DFT results

[HSE] triclinic CsVOBrCl3 (P1): formation energy = -1.7 eV per atom
[GGA-PBEsol] Ge3Si (P-6m2): formation energy = 0.0 eV per atom
[MACE-MPA-0 (machine-learned potential)] hexagonal Mg3CuNi2In3 (P-62m): formation energy = -0.1 eV per atom
[HSE] trigonal Sn3NbS2Se3 (P3m1) (remark: doubtful: it includes the strain energy of another functional's geometry): formation energy = -0.3 eV per atom
[r²SCAN] K3SH (Pm-3m): formation energy = -0.8 eV per atom
[PBEsol+D3] Mg2CuInSe4 (I-42m) (remark: doubtful: it includes the strain energy of another functional's geometry): formation energy = -0.8 eV per atom
[r²SCAN] tetragonal Sc5TiIn2N2 (I4/mmm): formation energy = -1.2 eV per atom
[WC] orthorhombic SrMgPt2Ga4 (Amm2) (remark: doubtful: it includes the strain energy of another functional's geometry): formation energy = -0.6 eV per atom
[r²SCAN] monoclinic BaMg2Sb2 (C2/c): formation energy = -0.9 eV per atom
[BEEF-vdW] RhAgCu4 (P4/mmm): formation energy = 0.1 eV per atom
[PET-MAD-S 1.6 (machine-learned potential)] tetragonal MgScHf2N (P4/mmm): formation energy = -0.8 eV per atom
[vdW-DF-cx] tetragonal ordered Hf0.5Zr1.5Au (P4mm): formation energy = -0.5 eV per atom
[GGA-PBEsol] tetragonal Pt2CoAl3 (P4/mmm): formation energy = -0.8 eV per atom
[r²SCAN] tetragonal K2BaSrSb2 (P-4m2): formation energy = -0.9 eV per atom
[LDA] Ta3IrGa5 (P-62m): formation energy = -0.2 eV per atom
[LDA] hexagonal SrCuSi (P6_3/mmc): formation energy = -0.4 eV per atom
[r2SCAN+SOC] tetragonal Zr4TiGa (P4/mmm): formation energy = -0.1 eV per atom
[r²SCAN] tetragonal HgBeC4N4S4 (I-4): formation energy = -0.1 eV per atom
[r²SCAN] orthorhombic Ti3V (Cmcm): formation energy = 0.1 eV per atom
[rev-vdW-DF2] tetragonal LuSbTe (I4/mmm): formation energy = -0.9 eV per atom
[SevenNet-0 (machine-learned potential)] orthorhombic Ca2Y2AgAuSe2Te4 (Amm2): formation energy = -1.3 eV per atom
[r2SCAN+rVV10] cubic Pd3In (Pm-3m): formation energy = -0.5 eV per atom; vs expt.: Pd3In (I4/mmm): formation enthalpy = -212.6 kJ/mol (powder, 320 K, liquid-tin solution calorimetry)
[GGA-PBEsol] tetragonal WPtGe (P4/nmm): formation energy = -0.1 eV per atom
[MS-PBEl] tetragonal MgTiRu2 (P4/mmm): formation energy = -0.3 eV per atom